Within r2SCAN, YCo2Ga3 (P6/mmm) is found to have a calculated band gap of 0.00 eV.

Within HSE06, matlockite lead chlorofluoride is found to have a calculated band gap of 4.53 eV. When it is measured, the optical gap is 4.59 eV (single crystal, transmission edge).

CaTiTeO6 (P312) was studied in HSE06, where its calculated band gap equals 4.29 eV.

LiCaPb (P-6m2) was studied in r2SCAN, where its calculated band gap equals 0.00 eV.